Formula  Space group  Case  Method  Driving force to decompose in water at pH 7 and 0 V [eV per atom]  Share of its atoms other than O and H that dissolve or leave as gas at pH 7 and 0 V [%]  Volume of the solids with oxygen that it turns into at pH 7 and 0 V, over its own
Nb3Sb  Pm-3n  pH: 7  a Pourbaix diagram (r2SCAN, with tabulated energies of ions and oxides)  1.89  0.00  1.7